First-principles data

MoReS4 (space group P-6m2), at 1 GPa
functional: GGA-PBE
DOS within ~0.2 eV of E_F: 0.528 states/eV per atom
electron spin polarization in an energy window around E_F: 25.23 %
largest on-site spin moment: 0.456 μ_B

NiTi martensite, -1.5% (010) biaxial strain
functional: PET-MAD-S 1.6 (machine-learned potential)
volume per atom: 13.4 Å³ per atom
experimental value: unstrained NiTi (P21/m): volume 13.64 Å³/atom (diffraction)